Calculated properties

We ran DD-RSH-CAM on CsTaCl6 in R-3 and found that its calculated band gap is 5.38 eV.
When Co3CuAl3 in R3m (-1.5% uniaxial strain along [0001]) is calculated with HSE06, the calculated band gap is 0.00 eV.
We ran mBJ on ilmenite TiCdO3 in R-3 (pressure: 6 GPa) and found that its calculated band gap is 4.29 eV. Measurements on TiCdO3 (R-3) find a band gap of 4.03 eV (film, 174.85 nm, UV-Vis transmission).
When monoclinic TaCsAs2O8 in C2/m (under biaxial strain of +0.5% in the (010) plane) is calculated with LDA, the calculated band gap is 3.19 eV.
When hexagonal Zn6La2Ca in P6/mmm (+1.5% axial strain in the [0001] direction) is calculated with HSE06, the calculated band gap is 0.00 eV.
We ran r2SCAN+SOC on trigonal InB2NSb2 in P3m1 (lattice parameters set to GaB2NSb2 values) and found that its calculated band gap is 0.00 eV.
When cubic AuCr3 in Pm-3n is calculated with HSE06, the calculated band gap is 0.00 eV.
We ran HSE06 on orthorhombic Sn4Pt in Ccce (+1% axial strain in the [100] direction) and found that its calculated band gap is 0.00 eV. In the lab, unstrained Sn4Pt (orthorhombic Sn4Pt type, Ccce) shows a band gap of 0 eV (metallic, no gap).
When tetragonal CoPt7 in I4/mmm is calculated with LDA (remark: not the ground state), the calculated band gap is 0.00 eV.
When orthorhombic Zn3SSeTe in Imm2 is calculated with BLYP+D3(BJ), the calculated band gap is 1.14 eV.
We ran HSE06 on tetragonal AlGa6Mg in P4/mmm (pressure: 10 GPa) and found that its calculated band gap is 0.00 eV.
When rhombohedral InSb in R3m (lattice parameters set to BiSb values) is calculated with HSEsol, the calculated band gap is 0.00 eV. In the lab, unstrained InSb (zinc blende, F-43m) shows a band gap of 0.23 eV (literature experimental data extrapolated to 0 K).
When orthorhombic HfLaNO2 in Pmma (pressure: 2.5 GPa) is calculated with HSE06@PBE, the calculated band gap is 2.50 eV. Experiment gives HfLaNO2 (Pnma) at ambient pressure a band gap of 3.35 eV.
We ran HSE06 on Ni2AgPb in P4/mmm and found that its calculated band gap is 0.00 eV.
When Hg6S3Se2Te in R3m is calculated with r2SCAN, the calculated band gap is 0.00 eV.
When tetragonal LaAsS4 in I4_1/a is calculated with HSE06, the calculated band gap is 1.32 eV.
We ran HSEsol on ZrSPo in Pnma and found that its calculated band gap is 0.00 eV.
When monoclinic RuY2LiO6 in P2_1/c is calculated with r2SCAN, the calculated band gap is 1.00 eV.
We ran HSE06 on monoclinic Co6Hf4Mg3Li in Pm and found that its calculated band gap is 0.00 eV.
When trigonal MoW2Se4Te2 in P3m1 (under biaxial strain of +0.75% in the (0001) plane) is calculated with TASK, the calculated band gap is 0.87 eV.
When rhombohedral Sr3As2 in R-3c is calculated with HISS, the calculated band gap is 1.75 eV.
We ran PBE0-1/3 on rhombohedral Cd4MgSeTe4 in R3m and found that its calculated band gap is 2.51 eV.
When tetragonal AlInSe2 in I-42d (pressure: 0.5 GPa) is calculated with GLLB-SC, the calculated band gap is 2.39 eV.
We ran LDA on orthorhombic PtRuTa2 in Cmmm (+1.6% axial strain in the [001] direction) and found that its calculated band gap is 0.00 eV.
When hexagonal LiSrP in P6_3/mmc (lattice parameters set to SrLiAs values) is calculated with r2SCAN, the calculated band gap is 1.80 eV.
When rhombohedral Sn3HfS7Se in R3m (under biaxial strain of -1.6% in the (0001) plane) is calculated with PBEsol, the calculated band gap is 0.38 eV.
When tetragonal Ni3Ti5 in P4/mmm (under biaxial strain of -2.4% in the (001) plane) is calculated with MS0, the calculated band gap is 0.00 eV.
We ran HSE06 on trigonal Au7Si2 in P-3m1 and found that its calculated band gap is 0.00 eV.
When BaCdAsF in P4/nmm (+1.5% uniaxial strain along [001], other dimensions held) is calculated with GW (G0W0 from HSE06), the calculated band gap is 2.00 eV.
When trigonal BiMgRbCl6 in P312 (pressure: 1.5 GPa) is calculated with r2SCAN0, the calculated band gap is 5.95 eV.
When rhombohedral AlGa6P6As in R3m (pressure: 2 GPa) is calculated with EV93, the calculated band gap is 1.68 eV.
When WCuAl in Imma is calculated with WC, the calculated band gap is 0.00 eV.